Formula, Space group, Case, Theory, Remark, top zone-centre optical mode [1/cm], observed
tetragonal ordered Ge3Mo0.5W0.5Co2, I4/mmm, -, r2SCAN, without LO-TO splitting, 233, -
roquesite (copper indium sulfide), -, +3% (001) biaxial strain, r2SCAN, without LO-TO splitting, 306, unstrained CuInS2 (I-42d): highest zone-centre phonon = 328 cm⁻¹ (infrared spectroscopy)
orthorhombic ordered KLi2P0.5Sb0.5, Pmm2, -, PET-MAD-S 1.6 (machine-learned potential), without LO-TO splitting, 446, -
tetragonal Rb2CaCl2I2, I4/mmm, -, PBEsol, without LO-TO splitting, 278, -
CdMg3S3Se, R3m, -, SevenNet-0 (machine-learned potential), without LO-TO splitting, 335, -
LaRhAs, I41md, -, SevenNet-l3i5 (machine-learned potential), without LO-TO splitting, 206, -
tetragonal IrNi2InB, P4/mmm, -, PBEsol, without LO-TO splitting, 700, -
wurtzite Si0.5Ge0.5, -, -, PET-MAD-S 1.6 (machine-learned potential), without LO-TO splitting, 413, "Si0.5Ge0.5 (diamond-type random alloy, Fd-3m): highest zone-centre phonon = 490 cm⁻¹ (film, 300 K, Raman scattering)"
BaMgHg2Al2, P-3m1, -, r2SCAN, without LO-TO splitting, 252, -
cubic SrCd3O4, Pm-3m, fixed Cd3HgO4 cell, HSE06, without LO-TO splitting, 479, -
rhombohedral In3B2NAs4, R3m, -, MACE-MPA-0 (machine-learned potential), without LO-TO splitting, 443, -
monoclinic CdIn2GeSbAs3, Cm, +0.75% strain applied along the [010] axis, SevenNet-l3i5 (machine-learned potential), without LO-TO splitting, 220, -
orthorhombic ScZr4Zn, Cmmm, -, r2SCAN, without LO-TO splitting, 207, -
monoclinic Cs2Cd2SPo2, C2/m, "+3% strain along [001], no Poisson relaxation", r2SCAN, without LO-TO splitting, 306, -
LuScB2O6, R-3, -, HSE06, without LO-TO splitting, 1266, -
cubic NaLiAgSb, F-43m, -, LDA, without LO-TO splitting, 278, -
trigonal ScTlSnBr6, P312, +0.75% strain applied along the [1-100] axis, r2SCAN, without LO-TO splitting, 227, -
CaAlF6, Fm-3m, -, SevenNet-l3i5 (machine-learned potential), without LO-TO splitting, 598, -
monoclinic ordered In0.25Ga0.75Sb, Cm, -, PET-OMat-S (machine-learned potential), without LO-TO splitting, 204, -
tetragonal Sr2CaGaN3, P4/mmm, -, SOGGA, without LO-TO splitting, 806, -
cubic ZrCu2In, Fm-3m, -, HSE06, without LO-TO splitting, 194, -
Nb2Cu, P21/m, on the lattice of V2Cu, PBEsol, without LO-TO splitting, 341, -
tetragonal Sc2HfNbGe2, P-4m2, fixed Sc2TiNbGe2 cell, PBEsol, without LO-TO splitting, 267, -
tetragonal RhSn2, I4/mcm, +1% (110) biaxial strain, HSE06, without LO-TO splitting, 226, -